Calculated properties

Task: estimate the DFT-HSE06 result for tetragonal LaMnCoP₂ in I-4m2.
Answer: average volume per atom 15.5 Å³/atom

Task: estimate the DFT-PBEsol result for tetragonal ordered Rb₂Se₀.₅Te₀.₅ in P4/mmm.
Answer: average volume per atom 45.9 Å³/atom

Q: What does PET-OMat-S (machine-learned potential) give for tetragonal Rb₂MoCl₄Br₂ in I4/mmm?
A: The average volume per atom is 31.9 Å³/atom.

Task: estimate the DFT-HSE06 result for rhombohedral CsLi₂Sb in R-3m.
Answer: average volume per atom 32.3 Å³/atom

Q: What does DFT-PBEsol give for rhombohedral Sn₃C in R-3m?
A: The average volume per atom is 22.4 Å³/atom.

Q: What does HSE03 give for Cs2ZnCl5 in P4/mmm?
A: The average volume per atom is 33.2 Å³/atom.

Q: What does DFT-HSE06 give for rhombohedral HgO (mercuric oxide) in R3m?
A: The average volume per atom is 17.6 Å³/atom.
In experiments on HgO (Imm2), the volume is 16.13 Å³/atom (diffraction).

Task: estimate the PET-OMat-S (machine-learned potential) result for trigonal SrMg₂PAs in P3m1.
Answer: average volume per atom 24.5 Å³/atom

Q: What does DFT-PBEsol give for cubic Cu₃AsTe₄ in P-43m (external pressure of 0.5 GPa)?
A: The average volume per atom is 25.6 Å³/atom.

Task: estimate the DFT-r2SCAN result for trigonal MgCdZn₂S₄ in P3m1.
Answer: average volume per atom 21.8 Å³/atom

Q: What does PET-MAD-S 1.6 (machine-learned potential) give for orthorhombic Na₂Al₂PoTe₃ in Fmm2?
A: The average volume per atom is 29.9 Å³/atom.

Task: estimate the DFT-PBEsol result for monoclinic La₂YLuPSbBi₂ in Pm.
Answer: average volume per atom 29.8 Å³/atom